Simulation summary

[WC] HfO2 in Pca21, Zr substituting for Hf, 25% Zr: calculated widest gap near the Fermi level = 4.009 eV, calculated gap between filled and empty levels = 4.009 eV [experiment: HfO2 (phase not stated): band gap = 6.0 eV (gate oxide)]
[HSE06@PBE] LiNbF6 in R-3, Ta substituting for Nb, 1 in 4: calculated widest gap near the Fermi level = 8.117 eV, calculated gap between filled and empty levels = 8.117 eV
[DFT-PBE] hcp Zn in P6_3/mmc, #194: volume = 15.0 Å³ per atom [experiment: volume = 15.21 Å³/atom (diffraction)]
[DFT-r2SCAN] NbMoN2 in Pmm2, neutral N interstitial, 32-atom cell: density of states within about 0.4 eV of the Fermi level = 0.341 states/eV per atom
[DFT-PBEsol] LaLuO3 in P2_1/m, #11: calculated smallest direct gap = 3.971 eV [experiment: LaLuO3 (Pnma): optical gap = 5.6 eV (at an unstated temperature, on a single crystal)]
[DFT-PBEsol] orthorhombic BaF2 in Pnma, (010) surface, 8.2 Å film (remark: doubtful): calculated band gap = 6.55 eV [experiment: bulk BaF2 (Fm-3m): band gap = 10.5 eV]
[DFT-PBE] Ge7C in P-43m, #215: volume = 20.6 Å³ per atom
[DFT-r2SCAN] TaN in P63/mmc, neutral N vacancy, 36-atom cell, N-rich: defect formation energy = 3.20 eV
[DFT (LDA)] BiSbTe3 in R3m, #160, sheet, layer count 2: calculated band gap = 0.41 eV
[DFT-PBEsol] Zr4S4Te3Se, sheet: work function = 5.16 eV
[DFT-PBEsol] Ti2NbN3 in I4/mmm, #139, (0 0 1) surface plane, thickness t = 6.4 Å: surface energy = 1.58 J/m²
[DFT (LDA)] Sc4Co7Ge6 in Im-3m, #229, silicon replacing germanium, 8.33% Si doping: lattice constant a = 7.650 Å, mean distance from the doped site to its 5 nearest neighbours = 2.333 Å, change in volume per atom = -0.399 %